| crystal | symmetry | case | functional | remark | result | lab value |
|---|---|---|---|---|---|---|
| ordered Ta<sub>0.5</sub>Nb<sub>0.5</sub>P | P-6 | - | RPBE | - | V/N 19 Å^3/atom | - |
| Ba<sub>2</sub>SrTi<sub>3</sub>O<sub>9</sub> | P3m1 | (001) in-plane biaxial strain of +1.5%, no out-of-plane cell relaxation | DFT (PBE) | doubtful: the cells may differ in a second way, such as a distortion that only some of them made, so their differences needn't come from the stated change | E<sub>strained</sub> − E<sub>unstrained</sub> 3.949 meV/atom; direction-averaged in-plane stress σ<sub>ip</sub> (positive for tension) 3.560 GPa | - |
| rock-salt InP | - | - | PBE+rVV10L | - | formation enthalpy 0.0 eV/atom | InP (F-43m): formation enthalpy -75 kJ/mol (298 K, thermochemical tables) |
| NbSi3C2Ge2 | P3m1 | - | rVV10 | - | V/N 16 Å^3/atom | - |
| Y<sub>2</sub>ScInN<sub>4</sub> | C2/m | under uniaxial strain of +2.4% in the [001] direction | DFT (PBEsol) | - | V/N 13 Å^3/atom | - |
| YGaInN<sub>3</sub> | P3m1 | - | r²SCAN+rVV10 | - | modulus of rigidity (Hill average) 73.22 GPa; VRH Young's modulus 194.7 GPa; elastic tensor component C<sub>11</sub> 314.8 GPa; elastic tensor component C<sub>12</sub> 159.6 GPa; elastic tensor component C<sub>13</sub> 99.39 GPa | - |
| B2 CoAl | Pm-3m | - | DFT (PBEsol) | doubtful: it includes the strain energy of another functional's geometry | formation enthalpy -0.6 eV/atom | formation enthalpy -110 kJ/mol, or -0.56 eV/atom (thermochemical measurement) |
| Nb3Mo3PtAl | R3 | - | DFT (PBEsol) | - | DOS within ~0.2 eV of E<sub>F</sub> 1.179 states/eV per atom | - |